Computed values

PbBi in P4/mmm, tetragonal, -2% (110) biaxial strain
functional: PBEsol
volume: 30.3 Å3/atom

TiSi$_2$O$_6$ in C2, monoclinic, +2% uniaxial strain parallel to [010]
functional: rigid-ion Morse (force field)
volume: 14.6 Å3/atom

rock-salt silicon carbide
functional: PBE
E$_{form}$: 0.47 eV atom⁻¹
measured: SiC (phase not stated): formation enthalpy = -66.2 kJ/mol (298 K)

K$_2$AuGaCl$_6$ in Fm$\bar{3}$m, cubic
functional: r2SCAN
volume: 25.8 Å3/atom

MnFe4 in I4/mmm
functional: LDA (VWN)
remark: doubtful
net magnetization: 1.31 μB per atom

PdNiIn3 in P3m1, +1.5% uniaxial strain along [11-20]
functional: WC
computed bandgap energy: 0.00 eV

In4S3Se3 in R32, -3.6% biaxial strain in the (10-10) plane
functional: PBE
softest optical mode frequency at q = 0 (negative if unstable): 45.96 cm-1

Co$_2$NiSi$_6$ in P$\bar{3}$m1, trigonal, +2.4% biaxial strain parallel to (11$\bar{2}$0), zero out-of-plane strain
functional: LDA
DOS near E$_F$ (about ±0.2 eV): 0.273 states/eV per atom

ZrHfN2 in P4/mmm
functional: PBE
bulk elastic modulus: 262 GPa

Li$_8$HfO$_6$ in R$\bar{3}$, rhombohedral, +3% biaxial strain parallel to (0001), zero out-of-plane strain
functional: PBEsol
computed bandgap energy: 5.16 eV

CoCu3 in Fm-3m
functional: LDA
DOS near E$_F$ (about ±0.2 eV): 1.301 states/eV per atom
mean Fermi speed: 1.460 10⁵ m/s
spin polarization around the Fermi energy: -71.63 %
maximum local spin moment: 0.876 μB

BaSrTi$_2$O$_6$ (BST50) in P4mm, tetragonal, +1.6% (001) biaxial strain
functional: PET-MAD-S 1.6+D3(BJ) (machine-learned potential)
strain energy: 6.274 meV atom⁻¹
mean in-plane stress (negative in compression): 5.018 GPa

4H-ZnS in P63mc, -2.25% biaxial strain in the (0001) plane
functional: PET-OMat-S (machine-learned potential)
strain energy: 9.670 meV atom⁻¹
mean in-plane stress (negative in compression): -3.492 GPa

Co$_3$NiCu in R3m, rhombohedral, +1.6% uniaxial deformation along [0001], cell otherwise fixed
functional: PBEsol
net magnetization: 1.12 μB per atom

In$_4$NSb$_3$ in P$\bar{4}$m2, tetragonal
functional: PBEsol
DOS near E$_F$ (about ±0.2 eV): 0.222 states/eV per atom
Voigt–Reuss–Hill shear modulus: 15.89 GPa
VRH Young's modulus: 43.39 GPa
elastic tensor component C$_{11}$: 71.70 GPa
elastic tensor component C$_{12}$: 48.60 GPa
elastic tensor component C$_{13}$: 44.18 GPa

Cd$_2$ZnS$_2$Se in P3m1, trigonal, +1.5% (0001) biaxial strain
functional: GLLB-SC
effective mass of electrons: 0.16 m_0

BaAl$_2$HfO$_6$ in P4/mmm, tetragonal
functional: WC
hole eff. mass (directional harmonic avg.): 2.179 m_0

rock-salt scandium nitride in Fm$\bar{3}$m, cubic
functional: LDA
Voigt–Reuss–Hill shear modulus: 171.4 GPa
VRH Young's modulus: 408.0 GPa
elastic tensor component C$_{11}$: 442.4 GPa
elastic tensor component C$_{12}$: 107.8 GPa
elastic tensor component C$_{44}$: 174.2 GPa
Poisson's ratio (Voigt–Reuss–Hill average): 0.190

MoAl in Cmme, orthorhombic
functional: EAM (force field)
remark: doubtful: it relaxed to a cell whose proportions differ from the given one's by over 8%
volume: 16.7 Å3/atom

ideal β-cristobalite silica, -2.4% uniaxial strain parallel to [111]
functional: PET-OMAD-S+D3(BJ) (machine-learned potential)
volume: 16.9 Å3/atom
measured: unstrained SiO2 (Fd-3m): volume = 15.04 Å³/atom (diffraction)

TaP (tantalum phosphide) in P$\bar{6}$2m, hexagonal
functional: PBE
bulk elastic modulus: 160 GPa
measured: TaP (I41md): bulk modulus = 225 GPa (synchrotron XRD in a diamond anvil cell)

Ag2InGaO4 in P2/m
functional: MACE-MPA-0 (machine-learned potential)
E$_{form}$: -1.25 eV atom⁻¹

Pt3In2 in P63/mmc, -1.5% uniaxial strain along [0001]
functional: PBEsol
mean lateral strain ε$_{lat}$: 0.275 %

CaSeO$_4$ (calcium selenate) in P6$_2$22, hexagonal
functional: PBEsol
volume: 16.2 Å3/atom